DFT results

At the GGA-PBE level, tetragonal InGaN$_{2}$ [I-42d] shows a volume of 14 Å^3/atom.
At the SevenNet-0 (machine-learned potential) level, trigonal Cd$_{2}$MnNiS$_{4}$ [P3m1] (2/2 superlattice) shows a volume of 22 Å^3/atom.
Measurements on K2TeCl6 (Fm-3m) find a volume of 28.96 Å³/atom (diffraction). According to PET-OMat-S (machine-learned potential), cubic potassium hexachlorotellurate (K$_{2}$TeCl$_{6}$) [Fm-3m] has a volume of 31 Å^3/atom.
Experiment gives VO2 (P42/mnm) a volume of 9.77 Å³/atom (diffraction). According to GGA-PBEsol, rutile vanadium dioxide [P4$_{2}$/mnm] has a volume of 10 Å^3/atom.